intermetallic Zn$_2$Al in I4/mmm, #139 | r2SCAN meta-GGA | V/N: 15 Å3/atom
Ta$_2$SiTe$_2$Se$_2$ in P2$_1$/c, #14 | r2SCAN+rVV10 | V/N: 24 Å3/atom
LiMg3AlTeSe4 in R-3m | r2SCAN+rVV10 | V/N: 23 Å3/atom
monoclinic NaMgAl2SbTe3 in Cm, No. 8 | r2SCAN+rVV10 | V/N: 32 Å3/atom
Cd$_5$(SH)S$_4$Br in Pmn2$_1$, #31 | HSE06+D3 | V/N: 23 Å3/atom
rhombohedral NaBiF6 in R-3 | HSE06 hybrid DFT | V/N: 19 Å3/atom; vs lab value: volume 16.36 Å³/atom (diffraction)
SrCa(O$_2$)$_2$ in P2$_1$/c, #14 | HSEsol | V/N: 13 Å3/atom
Ti6NiSb6 in P31m, no spin | r2SCAN meta-GGA | V/N: 21 Å3/atom
B$_{10}$O$_9$N$_4$ in Amm2, #38 | r2SCAN meta-GGA | V/N: 12 Å3/atom
CuGa$_2$O$_4$ (copper gallium oxide) in P2$_1$/m, #11 | r2SCAN+U+rVV10 | V/N: 10 Å3/atom
PbFe$_7$(SO$_4$)$_8$(OH)$_7$·H$_2$O in P1, #1 | r2SCAN+U+rVV10 | V/N: 11 Å3/atom
YGe2 in Cmcm | r2SCAN meta-GGA | V/N: 22 Å3/atom
CuGa2Al2Sb3Te2 in I-4m2 | r2SCAN meta-GGA | V/N: 28 Å3/atom
RbGa$_{12}$As$_{11}$ (rubidium gallium arsenide) in Pm-3n, #223 | r2SCAN+rVV10 | V/N: 25 Å3/atom
K$_3$Ba$_2$La$_3$Pt$_4$Zn$_4$C$_{12}$ in P-3m1, #164 | r2SCAN+rVV10 | V/N: 20 Å3/atom
Ho3CuSiSe7 in P63 | r2SCAN meta-GGA | V/N: 23 Å3/atom